Simulation summary

| formula | space group | case | functional | remark | result | experimental value |
|---|---|---|---|---|---|---|
| CoNi3Si4 | - | (100) film, about 8 Å thick (on the ordered crystal's own axes), with Sn for the outermost Si | LDA | - | density of states within about 0.2 eV of the Fermi level 0.391 states/eV per atom | - |
| rock-salt NbC | Fm-3m | neutral C vacancy, 54-atom cell, Nb-rich | r2SCAN | - | formation energy -1.19 eV | - |
| TiCrCl<sub>6</sub> | C2 | - | rev-vdW-DF2 | - | mean spacing of the layers 5.758 Å | - |
| W<sub>2</sub>MoSi<sub>6</sub> | C222 | Mo<sub>W</sub><sup>×</sup>, 36-atom cell, chemical potentials of the pure elements | PBEsol | doubtful: it includes the strain energy of another functional's geometry | formation energy -0.58 eV | - |
| Co<sub>2</sub>GaAs | P2<sub>1</sub> | - | PBE | - | volume 12.6 Å³/atom | - |
| Ga<sub>2</sub>SeS | - | Ga<sub>Se</sub><sup>×</sup> in a sheet, calculated in a cell of 32 atoms | HSE06 | doubtful | ionization potential 5.69 eV | - |
| cubic K<sub>2</sub>SiF<sub>6</sub> | Fm-3m | - | r2SCAN+D4 | doubtful: it includes the strain energy of another functional's geometry | formation energy -3.43 eV/atom | formation enthalpy -2956 kJ/mol (298.15 K, National Bureau of Standards evaluated thermochemical data) |
| Cu3N | Pm-3m | neutral N vacancy, 32-atom cell, N-rich | r2SCAN+rVV10 | doubtful: it includes the strain energy of another functional's geometry | formation energy 1.39 eV | - |
| CdO | Fm-3m | (001) face, t<sub>film</sub> = 4.7 Å | r2SCAN+rVV10 | - | ionization potential 5.01 eV | - |
| Si<sub>4</sub>CGe<sub>3</sub> | R3m | - | r2SCAN | - | lattice constant a 3.733 Å; lattice constant c 36.77 Å | - |
| Bi2S3 | C2/m | - | PBE+D3(BJ) | - | shear modulus (Hill average) 23.74 GPa; Young's modulus (Hill average) 58.69 GPa | Bi2S3 (Pnma): Young's modulus 41.5 GPa |
| ZrPtSe<sub>3</sub>Te | P3m1 | - | LAK | - | density of states within about 0.4 eV of the Fermi level 0.186 states/eV per atom | - |
| Fe<sub>4</sub>Co | I4/mmm | (001) face, t<sub>film</sub> = 14.3 Å | AM05 | - | work function 3.46 eV | - |
| HfTiS2Se2 | P2/m | sheet, 1 layer | LDA | - | work function 5.73 eV | - |
| GaAlN<sub>2</sub> | P3m1 | (11-20) face, t<sub>film</sub> = 9.4 Å | RPBE | - | electron affinity 3.24 eV | - |
| Zr<sub>4</sub>Nb<sub>2</sub>C<sub>3</sub>N<sub>3</sub> | Pm | - | PET-OMat-S (machine-learned potential) | - | shear modulus (Hill average) 147.6 GPa; Young's modulus (Hill average) 368.7 GPa; highest zone-centre vibration of the computed cell 609.7 cm⁻¹ | - |
| HgMg<sub>3</sub>S<sub>2</sub>Se<sub>2</sub> | P3m1 | (11-20) face, t<sub>film</sub> = 10.4 Å | PBEsol | - | ionization potential 5.90 eV | - |
| PbGe<sub>2</sub>C | P-6m2 | (11-20) face, t<sub>film</sub> = 9.8 Å | LDA | - | density of states within about 0.2 eV of the Fermi level 0.259 states/eV per atom | - |
| GeSi<sub>7</sub> | Cm | - | PBEsol | - | calculated band gap 0.26 eV | - |
| HfO2 | P42/nmc | (100) surface, 3.6 Å film | rVV10 | - | ionization potential 6.31 eV | - |
| HgZnSe<sub>2</sub> | P3m1 | (11-20) face, t<sub>film</sub> = 8.3 Å | PBE | - | electron affinity 4.14 eV | - |
| MnZnS<sub>2</sub> | Cm | Mg<sub>Zn</sub>, 1 of 8 replaced | PBE0 | - | calculated widest gap near the Fermi level 3.836 eV; calculated gap between filled and empty levels 3.836 eV; net spin moment of the cell 0.000 μB; largest spin moment on one atom 4.400 μB | - |
| Pt<sub>2</sub>Si<sub>3</sub> | P6<sub>3</sub>/mmc | Zn<sub>Pt</sub>, 1 of 12 replaced | r2SCAN | - | substitution energy 2.35 eV | - |
| CdHgSTe | R3m | V<sub>S</sub><sup>×</sup>, calculated in a cell of 28 atoms | PBEsol | - | mean outward shift of the defect site's first shell of neighbours 0.068 Å; largest shift of a host atom 0.951 Å | - |
| Ru2ZnSi | P4/mmm | (110) surface, 4.1 Å film | PBEsol | - | work function 4.78 eV | - |
| In | - | (001) film, about 14 Å thick, with Sn for the outermost In | PBE | - | work function 4.04 eV | - |
| MnBi<sub>2</sub>S<sub>2</sub>Te<sub>2</sub> | R3m | - | LDA | - | volume 25.6 Å³/atom | - |
| TaMo | - | (100) film, slab thickness of about 10 Å | vdW-DF-cx | - | density of states within about 0.2 eV of the Fermi level 1.274 states/eV per atom | - |
| Sn<sub>5</sub>S<sub>7</sub>Se<sub>3</sub> | P3m1 | - | r2SCAN | doubtful: it includes the strain energy of another functional's geometry | formation energy -0.47 eV/atom | - |
| Sr<sub>2</sub>PdAu<sub>3</sub>Ge<sub>4</sub> | C222 | - | PET-MAD-S 1.6 (machine-learned potential) | - | formation energy -0.56 eV/atom | - |
| c-Na<sub>3</sub>PS<sub>4</sub> | - | - | PBEsol | - | lattice constant a 6.918 Å; density 2.289 g/cm³; mean distance to the nearest neighbour 2.349 Å; shortest distance between two atoms 2.063 Å | a = 6.978 Å (powder), density 2.2 g/cm³ (cubic, approximate value) |
| beta-GaAlO<sub>3</sub> | - | - | RPBE | doubtful: it includes the strain energy of another functional's geometry | formation energy -2.21 eV/atom | - |